* PdSe2 in Pa-3, (010) surface, 9.5 Å film: PBE calculated band gap Eg 0.00 eV [observed: bulk PdSe2 (distorted pyrite-type orthorhombic, Pbca): band gap 0.4 eV]
* BaNi₂As₂ in C2/m, #12, (001) surface, film 11.7 angstroms in thickness: optB88-vdW calculated band gap Eg 0.00 eV [observed: bulk BaNi2As2 (C2/m): band gap 0 eV (a metal, no gap)]
* hafnium dioxide (HfO₂) in Pca2₁, #29: PBEsol calculated band gap Eg 4.41 eV [observed: HfO2 (amorphous): band gap 5.7 eV (electron energy loss spectroscopy)]
* galena (lead sulphide): AM05 calculated band gap Eg 0.43 eV [observed: band gap 0.41 eV (cubic, 298 K)]